DFT results

Formula, Space group, System, Method, Result, observed
geikielite (MgTiO3), -, ISPIN = 1, r2SCAN+rVV10, atomic volume 10.2 A^3/atom, MgTiO3 (R-3): volume = 10.26 Å³/atom (diffraction)
RaGaReN4, "I-4, No. 82", -, HSE06 hybrid DFT, calculated band-gap energy 3.15 eV, -
InCrHf2Se6, "R-3, No. 148", -, HSE06 hybrid DFT, calculated band-gap energy 1.24 eV, -
Ba4Hf3PoO12, "R-3, No. 148", -, HSE06 hybrid DFT, calculated band-gap energy 4.57 eV, -
LiSrWN3, "Cc, No. 9", -, "at 0 K, r2SCAN", largest component of the clamped Pockels tensor 4.28 pm/V; largest n³r at constant strain 43.9 pm/V; clamped (n³r/ε)_max with ε along the field 3.98 pm/V, -
Bi2Ge3Te6, R3m, -, r2SCAN+D4, "energy width of the hyperbolic regime 0.00 eV; C* 4; CIE L* 86; a* (+ red, − green) 0.00; CIELAB b* -4; plasmonic quality factor −ε_1/ε_2 at 633 nm 0.00", -
PdAl2, "Fm-3m, No. 225", -, DFT (PBE), crystallographic density D_x 5.07 g cm⁻³; E_compound − E_competing phases 38 meV/atom; cohesive energy E_c 4.13 eV/atom; density of states at the Fermi level 0.39 per eV per atom, -
LaRhGeSi, "Cmcm, No. 63", -, r2SCAN meta-GGA, calculated band-gap energy 0.00 eV, -
SrCaTl14, P4/mmm, -, DFT (PBEsol), "mean linear thermal expansion coefficient at 300 K (full QHA, PBEsol) 46.2 ppm/K; PBEsol percentage of the other modes' thermal expansion cancelled at 300 K by phonons that stiffen on expansion 0.0 %; (∂T/∂P)_S at 300 K from PBEsol 19.5 K/GPa", -
La2ReO5, "I4/m, No. 87", -, r2SCAN meta-GGA, calculated smallest valence-to-conduction band separation at the same k-point 1.31 eV, -
Au3BSe3, "R3c, No. 161", -, r2SCAN+rVV10, crystallographic density D_x 8.46 g cm⁻³; cohesive energy E_c 3.56 eV/atom, -
Li2HF, "Pmc21, No. 26", -, r2SCAN meta-GGA, magnetic moment 0.00 μB per atom, -